Experiment gives PtBi (P63/mmc) a volume of 22.13 Å³/atom (diffraction). Within DFT (LDA), NiAs-type PtBi (space group P63/mmc) is found to have a V/N of 22.4 Å³ per atom. In experiments on unstrained BaS (Fm-3m), the volume is 32.58 Å³/atom (diffraction). rock-salt BaS (space group Fm-3m) (-2.4% biaxial strain in the (110) plane) was studied in DFT-PBEsol, where its V/N equals 30.9 Å³ per atom.